First-principles data

Compound, Space group, Case, Functional, Remark, Result, measured
antifluorite dimagnesium stannide, Fm-3m, -, PBEsol, -, volume 25.5 Å³/atom, volume 25.80 Å³/atom (diffraction)
antifluorite Rb2Te, Fm-3m, -, PBE, doubtful, hole mass (harmonic mean over directions) 2.399 m_e, -
wurtzite gallium mononitride, -, -, PBEsol, -, volume 11.4 Å³/atom, volume 11.52 Å³/atom (diffraction)
AlB2-type TaB2, P6/mmm, at 2 GPa, PBEsol, -, "resistivity times mean free path, ρλ (in the basal plane) 5.735 10⁻¹⁶ Ω m²; resistivity times mean free path, ρλ (along c) 5.529 10⁻¹⁶ Ω m²", -
C2 Nb1 Ta1 V1, R3m, -, PBEsol, -, calculated band gap 0.00 eV, -
cubic aluminum monophosphide, -, "+1.6% equibiaxial strain in (110), other strain components zero", PET-OMAD-S (machine-learned potential), without LO-TO splitting, highest zone-center phonon 416 cm-1, "unstrained AlP (zincblende, F-43m): zone-centre TO phonon 54.5 meV"
Cu2 Pt1 Rh1, P4/mmm, -, PBEsol, -, magnetic moment 0.25 μB/atom, -
α-LiAlO2, R-3m, -, PET-MAD-S 1.6 (machine-learned potential), -, volume 8.0 Å³/atom, "LiAlO2 (P41212): volume 10.43 Å³/atom (345 K, diffraction)"